How well do first-principles methods describe CuC2O2N4H (P212121)?

Volume. Experiment gives 12.08 Å³/atom (296 K, diffraction). Calculations give 11.47 Å³/atom with r2SCAN+rVV10.